* ZnMgPI (P3m1), under 4 GPa pressure: DFT (PBE) volume 26.1 Å³/atom
* ordered Ge$_{0.25}$Si$_{0.75}$O$_2$ (C2), -1% (100) biaxial strain: rigid-ion Morse (force field) volume 14.2 Å³/atom
* HgCd$_2$S$_2$Se (P3m1), under 0.5 GPa pressure: DFT (PBE) volume 27.4 Å³/atom
* ZnMnSb$_2$O$_7$ (C2), uniaxial [010] strain of -0.8%: SevenNet-0 (machine-learned potential) volume 14.9 Å³/atom
* lithium zinc thiophosphate (I$\bar{4}$), under 1 GPa pressure: DFT (r2SCAN) volume 20.8 Å³/atom; vs lab value: LiZnPS4 (I-4) at ambient pressure: volume = 20.96 Å³/atom (diffraction)
* Ni$_2$CoIrSi$_4$ (Pm), +1.5% (001) biaxial strain: GFN1-xTB (tight binding) (remark: doubtful: it relaxed to a cell whose proportions differ from the given one's by over 8%) volume 14.0 Å³/atom
* Cd2Sn4S3Se3 (P2/m): MACE-MPA-0 (machine-learned potential) volume 25.1 Å³/atom
* GaCl (R-3m): vdW-DF-C09 volume 24.5 Å³/atom
* ordered Sn$_{0.5}$Ge$_{0.5}$O$_2$ (Cmmm): RPBE volume 11.7 Å³/atom
* ordered In$_{0.5}$Ga$_{0.5}$Se (R3m), under 4 GPa pressure: SevenNet-0+D3(BJ) (machine-learned potential) volume 24.6 Å³/atom
* ordered KCl$_{0.5}$Br$_{0.5}$ (R$\bar{3}$m): r2SCAN+rVV10 volume 32.6 Å³/atom
* NiIrRu$_2$Si$_8$ (P2/m), -1% (001) biaxial strain: DFT (PBEsol) volume 14.4 Å³/atom
* VCr2N3 (P-6m2): DFT-LDA volume 7.8 Å³/atom
* wurtzite gallium antimonide: DFT (r2SCAN) volume 28.8 Å³/atom
* ordered Hg$_{0.5}$Zn$_{0.5}$Se (R3m): PBEsol+D3(BJ) volume 24.7 Å³/atom
* alpha-gallium nitride: DFT (PBEsol) volume 11.4 Å³/atom; vs lab value: volume = 11.52 Å³/atom (diffraction)
* γ′-NiFe$_3$N, under 3 GPa pressure: DFT (PBEsol) volume 10.0 Å³/atom
* PdLi$_2$Sb (F$\bar{4}$3m): DFT (r2SCAN) volume 16.1 Å³/atom
* PtSn4 (Ccce), -2% biaxial strain in the (001) plane: MACE-MPA-0 (machine-learned potential) volume 24.0 Å³/atom; vs lab value: unstrained PtSn4 (Ccce): volume = 23.39 Å³/atom (diffraction)
* TiSeTe (P3m1): DFT-LDA volume 22.4 Å³/atom
* ordered Cs$_{0.5}$K$_{0.5}$Cl (Cmcm): DFT (r2SCAN) volume 35.9 Å³/atom
* copper germanide (P$\bar{6}$m2): DFT (PBE) volume 13.5 Å³/atom
* Ga$_2$InSb$_3$ (P3m1): PET-OMAD-S (machine-learned potential) volume 30.5 Å³/atom
* ordered Hf$_{0.5}$Zr$_{0.25}$Ti$_{0.25}$N (P2/m), +1% (100) biaxial strain: MACE-MPA-0 (machine-learned potential) volume 11.5 Å³/atom